* Ge3SSeTe in Cm, +2.25% shear strain between [010] and [001]: PBE (remark: doubtful) m_e* 0.20 m₀
* monoclinic Ni₃PtSi₄ in Pm, biaxial ε_∥ = -1.5%, (001) plane: PET-OMat-S (machine-learned potential) atomic volume 12.8 Å3/atom
* Ca2Mg4SbBi3 in P3m1, on the lattice of Ca2Mg4AsBi3: r2SCAN reciprocal of the direction-averaged inverse hole effective mass 0.207 m₀
* alpha-germanium selenide in Pnma: rev-vdW-DF2 atomic volume 23.4 Å3/atom [expt.: volume 22.91 Å³/atom (diffraction)]
* Sc3InGaN5 in Cm, +2.4% biaxial strain in the (001) plane: PBEsol lattice constant a 10.73 Å, cell length b 3.236 Å, c 7.679 Å, mass per unit volume 5.634 g/cc, nearest-neighbor distance averaged over all atoms 2.176 Å, minimum first-shell coordination distance d_min of Sc 2.149 Å
* tetragonal ordered InP₀.₅Sb₀.₅ in P4̄m2: LDA formation energy per atom -0.12 eV/atom
* NbNiSi in F-43m: LDA (remark: without LO-TO splitting) maximum zone-center phonon frequency (no LO-TO splitting) 318 cm⁻¹
* hexagonal ordered Ta₀.₅Nb₀.₅C in P6̄: r2SCAN lattice constant a 5.306 Å, c 6.000 Å, mass per unit volume 10.14 g/cc, nearest-neighbor distance averaged over all atoms 2.168 Å
* cubic WLaSrTlO₆ in F4̄3m, lattice fixed to that of KSrLaWO₆: PBE reciprocal of the direction-averaged inverse hole effective mass 0.975 m₀
* tetragonal Zr₂Ag in I4/mmm: EAM (force field) (remark: doubtful: it relaxed to a cell whose proportions differ from the given one's by over 8%) lowest ω_opt(Γ) (< 0 if imaginary) 143.3 cm⁻¹
* BaZrGe2 in Pmn21, +2% uniaxial strain along [010]: PBEsol mean density of states in a window of roughly ±0.2 eV centred on E_F 0.594 states/eV per atom, elastic strain energy 2.402 meV atom⁻¹, σ (uniaxial, tension positive) 1.653 GPa
* orthorhombic HfSiCSn in Pmm2, lattice fixed to that of GeSiCSn: revTPSS mean density of states in a window of roughly ±0.2 eV centred on E_F 0.718 states/eV per atom
* w-BN in P63mc, -3% biaxial strain in the (0001) plane: PBE lowest ω_opt(Γ) (< 0 if imaginary) 476.2 cm⁻¹, average high-frequency dielectric constant 4.598 [expt.: unstrained BN (phase not stated): electronic permittivity 4.5]
* cubic ordered Hf₀.₇₅Ti₀.₂₅N in Pm3̄m, (001) in-plane biaxial strain of +3%, no out-of-plane cell relaxation: PBEsol mean density of states in a window of roughly ±0.2 eV centred on E_F 0.410 states/eV per atom
* SnSiO4 in C2, -1% uniaxial strain along [001]: HSE06@PBE calculated E_g 4.67 eV
* C54 NbSi2 in Fddd: PBE formation energy per atom -0.54 eV/atom [expt.: NbSi2 (P6222): formation enthalpy -32.1 kcal/mol (298 K)]
* tetragonal SnSi₁₁ in P4̄m2, biaxial ε_∥ = +2%, (001) plane: HSE06 calculated minimum direct band gap 0.738 eV
* orthorhombic GeTiCSn in Pmm2, biaxial ε_∥ = -0.5%, (001) plane: PET-OMAD-S (machine-learned potential) elastic strain energy 0.161 meV atom⁻¹, average of the two in-plane principal stresses (tension taken as positive) -0.257 GPa
* W2SSe3 in P3m1: HSE06@PBE calculated E_g 1.24 eV
* trigonal Hg₅ZnTe₆ in P31m: PBE+D3(BJ) (remark: doubtful: it includes the strain energy of another functional's geometry) formation energy per atom -0.10 eV/atom
* tetragonal InHF₂ in P4/mmm, biaxial ε_∥ = +1.5%, (001) plane: PBE calculated E_g 0.86 eV
* SrAl2Si2 in P-3m1: PET-OMat-S (machine-learned potential) formation energy per atom -0.28 eV/atom
* trigonal ordered Mg₀.₂₅Cd₀.₅Zn₀.₂₅S in P3m1, -2.4% [112̄0] uniaxial strain: PBEsol lattice constant a 4.009 Å, c 13.23 Å, mass per unit volume 4.066 g/cc, nearest-neighbor distance averaged over all atoms 2.413 Å, minimum first-shell coordination distance d_min of Mg 2.432 Å, longest center-to-vertex distance in the Mg coordination polyhedron 2.440 Å
* monoclinic ordered InGa₀.₅Al₀.₅O₃ in Cm, biaxial ε_∥ = +2%, (001) plane: SevenNet-l3i5+D3(BJ) (machine-learned potential) atomic volume 12.1 Å3/atom
* SnGe5N8 in R-3m: HSE06@PBE calculated E_g 2.17 eV
* trigonal MoFePAs in P3m1: r2SCAN N(E_F) 0.608 states/eV per atom, average band velocity magnitude at E_F 2.964 10⁵ m/s
* hexagonal thallium bismuth sulfide in P6₃/mmc: AM05 (remark: doubtful: it includes the strain energy of another functional's geometry) formation energy per atom -0.37 eV/atom
* trigonal PtZrSe₄ in P3̄m1: PBE+D3(BJ) (remark: without LO-TO splitting) maximum zone-center phonon frequency (no LO-TO splitting) 259 cm⁻¹
* hexagonal Co₅Fe₃Y₂B₂ in P6/mmm: PBE atomic volume 12.6 Å3/atom
* Heusler SnMnNi₂: WC mean density of states in a window of roughly ±0.2 eV centred on E_F 0.667 states/eV per atom, average band velocity magnitude at E_F 4.377 10⁵ m/s, spin polarization around the Fermi energy -27.72 %, maximum spin magnetic moment on a single atom 3.357 Bohr magnetons
* orthorhombic ReW₂NbS₈ in Pmm2, +1.6% [001] uniaxial strain: rev-vdW-DF2 lattice constant a 3.170 Å, cell length b 12.35 Å, c 5.600 Å, mass per unit volume 6.840 g/cc, nearest-neighbor distance averaged over all atoms 2.416 Å, minimum first-shell coordination distance d_min of Re 2.403 Å
* rhombohedral Ga₇Cs in R3̄m, uniaxial strain ∥ [0001]: +2%, transverse dimensions constant: PET-OMat-S (machine-learned potential) elastic strain energy 2.022 meV atom⁻¹, σ (uniaxial, tension positive) 1.261 GPa